Calculated properties

formula & symmetry & case & functional & theoretical bandgap [eV] & experimental value \\
\hline
rock-salt SnSe & Fm-3m & (001) surface, 12.0 Å film & LAK & 1.11 & bulk SnSe (layered orthorhombic, Pnma): band gap = 0.86 eV (298 K) \\
AsB$_2$Ga$_2$N$_2$Sb & Pm & - & GGA-PBEsol & 0.00 & - \\
B6As & R-3m & - & HSE & 3.44 & band gap = 3.37 eV (294 K, photoluminescence) \\
Mg$_2$O$_3$Zn & P-3m1 & (10-10) surface, 5.2-Å-thick slab & HSE06@PBE & 2.86 & - \\
IrPd2NiSi2 & P3m1 & (11-20) surface, 5.9 Å film & GGA-PBEsol & 0.00 & - \\
O$_8$Sn$_7$Zn & Cm & freestanding sheet, 1-layer & HSE06@PBE & 3.55 & - \\
ordered PbSe$_{0.5}$Te$_{0.5}$ & R-3m & (11-20) surface, 6.6-Å-thick slab & GGA-PBEsol & 0.00 & bulk PbSe0.5Te0.5 (alloy, Fm-3m): band gap = 0.3 eV (300 K, optical gap) \\
NbW & - & (100)-oriented film, t ≈ 10 Å, outermost Nb atoms replaced with Re & DFT-LDA & 0.00 & - \\
PdTeSe & P3m1 & (11-20) surface, 9.8 Å film & GGA-PBE & 0.00 & - \\
ZnSnO$_3$ (zinc metastannate) & C2/m & - & HSE06@PBE & 2.36 & ZnSnO3 (R-3): band gap = 3.7 eV (powder, optical absorption) \\
CoCu$_5$ & P2/m & (001) surface, 6.2-Å-thick slab & GGA-PBEsol & 0.00 & - \\
Nb$_2$O$_8$SnV & Imm2 & - & HSEsol & 0.00 & - \\
ordered Zn$_{0.75}$Cd$_{0.25}$S$_{0.75}$Se$_{0.25}$ & Amm2 & - & r²SCANh & 2.13 & - \\
bcc lithium & - & (110) surface, 14.6-Å-thick slab & r²SCAN & 0.00 & bulk Li (bcc, Im-3m): band gap = 0 eV (a metal, no gap) \\
ZrO$_2$ (zirconia) & Pca2$_1$ & (100) surface, 5.3-Å-thick slab & HSE06@PBE & 5.62 & bulk ZrO2 (phase not stated): band gap = 5.7 eV (approximate) \\
cubic BAs & F-43m & - & GGA-PBEsol & 1.08 & band gap = 1.82 eV (zincblende) \\